Simulation summary

SnI2 (space group P6_3mc) / HSE06 / calculated smallest direct gap 2.33 eV / calculated E_g^SOC 2.12 eV / calculated minimum direct band gap with spin-orbit coupling 2.12 eV; vs measured: SnI2 (C2/m): band gap = 2.4 eV; SnI2 (layered 2H-PbI2 type (1T) monolayer, P-3m1): band gap = 2.94 eV (monolayer, film, scanning tunnelling spectroscopy)
CoMnCrO4 (space group P4_122) / HSE06 / calculated smallest direct gap 1.86 eV
C10H18OS4 (space group P2_1) / HSE06 / calculated smallest direct gap 4.44 eV / calculated E_g^SOC 4.29 eV
CaLaO(BO3) (space group Pnma) / HSE06 / calculated smallest direct gap 5.49 eV / calculated E_g^SOC 5.49 eV
K2HgSnI6 (space group R3) / r2SCAN+rVV10 / calculated smallest direct gap 1.72 eV / calculated E_g^SOC 1.60 eV
La2CrSbO7 (space group Imma) / r2SCAN+U / calculated smallest direct gap 2.35 eV / calculated E_g^SOC 1.95 eV
Ce(AsO4)Cl (space group C2/m) / HSE06 / calculated smallest direct gap 2.44 eV / calculated E_g^SOC 2.34 eV / calculated minimum direct band gap with spin-orbit coupling 2.34 eV
BaMn2AsP (space group I4mm) / HSE06 / calculated smallest direct gap 1.19 eV
Ce4Mn4O11 (space group Pm) / HSE06 / calculated smallest direct gap 1.85 eV
Na2Mg2RuH8 (space group Pbam) / HSE06 / calculated smallest direct gap 4.27 eV / calculated E_g^SOC 4.20 eV
Rb2BiCuBr6 (space group Fm-3m) / r2SCAN+rVV10 / calculated smallest direct gap 1.81 eV / calculated E_g^SOC 0.71 eV
CsAgGa2Cl8 (space group P-3) / HSE06 / calculated smallest direct gap 4.73 eV / calculated E_g^SOC 4.62 eV
Na2Ca3HfO6 (space group C2/m) / HSE06 / calculated smallest direct gap 5.91 eV / calculated E_g^SOC 5.64 eV / calculated minimum direct band gap with spin-orbit coupling 5.90 eV
ordered LiInTe1.5S0.5 (space group C2) / HSE06 / calculated smallest direct gap 2.28 eV / calculated E_g^SOC 2.11 eV / calculated minimum direct band gap with spin-orbit coupling 2.11 eV
cubic Hf3N4 (space group I-43d) / GW (G0W0 from r2SCAN) / calculated smallest direct gap 1.92 eV / renormalisation factor Z at the valence-band maximum 0.78 / QP renormalization factor Z_CBM 0.82 / calculated E_g^SOC 1.82 eV / calculated minimum direct band gap with spin-orbit coupling 1.82 eV; vs measured: band gap = 1.8 eV (cubic Th3P4 type, nearly direct; spectroscopy combined with theory, soft X-ray spectroscopy)
CsPb2NpO6 (space group R3) / r2SCAN / calculated smallest direct gap 0.93 eV / calculated E_g^SOC 0.64 eV
C15H18N2O4 (space group P-1) / HSE06 / calculated smallest direct gap 2.67 eV / calculated E_g^SOC 2.65 eV
C12H16N2O4 (space group P-1) / r2SCAN+rVV10 / calculated smallest direct gap 1.79 eV
GdTbCu2O4 (space group P-3m1) / HSE06 (remark: 4f levels left out) / calculated smallest direct gap 4.01 eV
NaLu(SeO4)2 (space group C2/m) / r2SCAN / calculated smallest direct gap 4.37 eV
FeBe4Si (space group F-43m) / HSE06 / calculated smallest direct gap 1.44 eV / calculated E_g^SOC 1.24 eV
C8H8O5 (space group P-1) / HSE06 / calculated smallest direct gap 4.68 eV / calculated E_g^SOC 4.68 eV
Pb(NH3)2Cl2 (space group C2/m) / HSE06 / calculated smallest direct gap 4.58 eV / calculated E_g^SOC 3.81 eV / calculated minimum direct band gap with spin-orbit coupling 4.15 eV
AgMn2Cl8 (space group P-1) / HSE06 / calculated smallest direct gap 1.47 eV